First-principles data

1. CsNaO (#129): HSE06+D3 computed E_gap 3.92 eV
2. K2SrBr3Cl (Pmc21): hybrid DFT (HSE06) computed E_gap 5.53 eV
3. NbVO5 (Pnma): hybrid DFT (HSE06) computed E_gap 3.27 eV
4. YTh3Ni8 (#69): DFT (r2SCAN) computed E_gap 0.00 eV
5. c-boron monoarsenide: HSE06+D3 computed E_gap 1.79 eV; vs measured: band gap = 1.82 eV (cubic (zinc blende), single crystal, 300 K, UV-visible absorption)